First-principles data

Crystal & Space group & System & Functional & Result & expt. \\
\hline
indium tribromide & C2/m & lattice parameters and atomic positions from r2SCAN+rVV10 & diffusion Monte Carlo & cohesive energy 2.67 eV per atom & cohesive energy 2.59 eV per atom (heats of formation) \\
filled skutterudite PrFe$_{4}$P$_{12}$ & - & - & r2SCAN, Reuss's bound at 300 K & bulk modulus 157 GPa & - \\
YCu & Pm$\bar{3}$m & - & vdW-DF2 & volume 22.4 Å³/atom & - \\
indium monophosphide & - & - & rev-vdW-DF2 & isotropic shear modulus 30.5 GPa; isotropic Young's modulus 78.6 GPa; isotropic Poisson's ratio 0.288; elastic constant C11 88.1 GPa; elastic constant C12 48.6 GPa; elastic constant C13 48.6 GPa & shear modulus 34 GPa, Young's modulus 92 GPa (zincblende, single crystal, 300 K, any direction within (111) plane, derived from measured elastic constants, ultrasound velocity), Poisson's ratio 0.37 (zincblende, single crystal, 300 K, stress and strain within (111) plane, derived from measured elastic constants, ultrasound velocity), C11 100 GPa, C12 57.6 GPa (cubic ZnS structure) \\
YAu$_{3}$ & Pmmn & - & BLYP & lattice constant a 5.144 Å; lattice constant b 6.572 Å; lattice constant c 5.169 Å & - \\
kesterite-type copper zinc tin sulphide & - & - & MS2 & formation energy -0.41 eV/atom & formation enthalpy -467.6 kJ/mol \\
NZP-type RbTi$_{2}$(PO$_{4}$)$_{3}$ & - & - & revPBE+D3 & lattice constant a 8.344 Å; lattice constant c 23.912 Å & a = 8.29, c = 23.53 Å (295 K, diffraction) \\
spinel CdCr2Se4 & Fd-3m & - & optB88-vdW & spin moment of Cr 2.87 μB & - \\